## Nb₄MnC₂S₄ (#10), under uniaxial strain of +3% in the [100] direction
DFT (PBEsol) results
volume: 14.1 Å³ per atom

## Zn2SSe (R3m), -1.2% uniaxial strain along [0001]
DFT (PBEsol) results
volume: 20.7 Å³ per atom

## Si₉C (#8)
GFN1-xTB (tight binding) results
volume: 19.4 Å³ per atom

## Pd₈Ge₃Si (#25)
r2SCAN meta-GGA results
volume: 14.8 Å³ per atom

## NbCu₂ (#181), under 4.5 GPa
PET-MAD-S 1.6 (machine-learned potential) results
volume: 13.8 Å³ per atom

## AuInO3 (C2/c), -1% biaxial strain in the (010) plane
PET-MAD-S 1.6 (machine-learned potential) results
volume: 13.2 Å³ per atom

## 3R-MoSe₂
rev-vdW-DF2 results
volume: 21.1 Å³ per atom

## GaAlNP (#156), biaxial ε∥ = +2%, (0001) plane
DFT-LDA results
volume: 15.2 Å³ per atom

## T′-Pr2CuO4 (I4/mmm), at 2.5 GPa
PET-OMat-S (machine-learned potential) results
volume: 14.0 Å³ per atom
experiment: Pr2CuO4 (I4/mmm) at ambient pressure: volume = 13.69 Å³/atom (diffraction)

## Ba₃V₂O₅F₂ (#139)
PBE+U results
volume: 15.4 Å³ per atom

## BaAg₅ (#191), biaxial ε∥ = +0.8%, (0001) plane
DFT (PBEsol) results
volume: 21.8 Å³ per atom
experiment: unstrained BaAg5 (P6/mmm): volume = 21.94 Å³/atom (diffraction)

## ZrNb₂Si₂Ge (#65), under 15 GPa
PET-MAD-S 1.6 (machine-learned potential) results
volume: 15.4 Å³ per atom